DFT results

Compound; Symmetry; System; Theory; Remark; Result; experimental value
MnLiNa₃O₃; Cc; -; PBE+U; -; magnetic moment 0.00 μ_B/atom; -
YCr6Ge6; P6/mmm; +1% uniaxial strain along [0001]; PBE; -; DOS near EF (about ±0.4 eV) 0.784 states/eV per atom; -
HgSnSeTe; Pmm2; -3% [001] uniaxial strain, lateral dimensions fixed; WC; -; "DOS near EF (about ±0.2 eV) 0.217 states/eV per atom; mean magnitude of the group velocity on the Fermi surface 6.771 10⁵ m/s"; -
vanadium monosulfide; Fm3̄m; -; PBEsol; not the ground state; maximum spin magnetic moment on a single atom 1.447 μ_B; -
ordered InGa₀.₅Al₀.₅O₃; Cm; under +1.12% shear between [100] and [010]; PBEsol; -; "E_strained − E_unstrained 0.299 meV per atom; stress in shear 0.698 GPa"; -
gallium nitride; P6₃/mmc; at 10 GPa; LDA; -; calculated lowest direct bandgap 2.163 eV; GaN (hexagonal, P63mc) at ambient pressure: band gap 3.44 eV (298 K)
ordered LiTa₀.₅Nb₀.₅O₃; R3̄; +4.5% equibiaxial strain in (0001), other strain components zero; PBE; -; mh* (harmonic average over directions) 2.474 m₀; -
Heusler AlFe₂V; -; -; WC; doubtful; DOS near EF (about ±0.2 eV) 0.089 states/eV per atom; -
AcBr3; P63/m; -; PBEsol; -; volume 32.6 Å³/atom; volume 33.06 Å³/atom (diffraction)
perovskite cesium cadmium fluoride; -; +2% equibiaxial strain in (001), other strain components zero; r2SCAN; doubtful; mh* (harmonic average over directions) 1.038 m₀; -
WMoCo2Al4; Pmm2; +1% biaxial strain in the (001) plane; PBEsol; not the ground state; magnetic moment 0.12 μ_B/atom; -
ordered Cd₀.₂₅Zn₀.₇₅S₀.₇₅Se₀.₂₅; R3m; +1% isotropic strain within the (0001) plane; PBEsol; -; low-frequency dielectric constant 9.9; -
ordered Hf₀.₅Zr₀.₅TaSi₂; Pm; -; LDA; -; formation energy from the elements -0.71 eV per atom; -
WNbS₃Se; C2/m; -1.5% isotropic strain within the (100) plane; PBE+D3(BJ); -; volume 18.2 Å³/atom; -
MgSr; Pm3̄m; at 1 GPa; PET-MAD-S 1.6 (machine-learned potential); without LO-TO splitting; maximum zone-center phonon frequency (no LO-TO splitting) 180 cm-1; -
ordered CdSe₀.₅Te₀.₅; R3̄m; -; PBEsol; -; "DOS near EF (about ±0.2 eV) 0.324 states/eV per atom; mean magnitude of the group velocity on the Fermi surface 4.565 10⁵ m/s"; -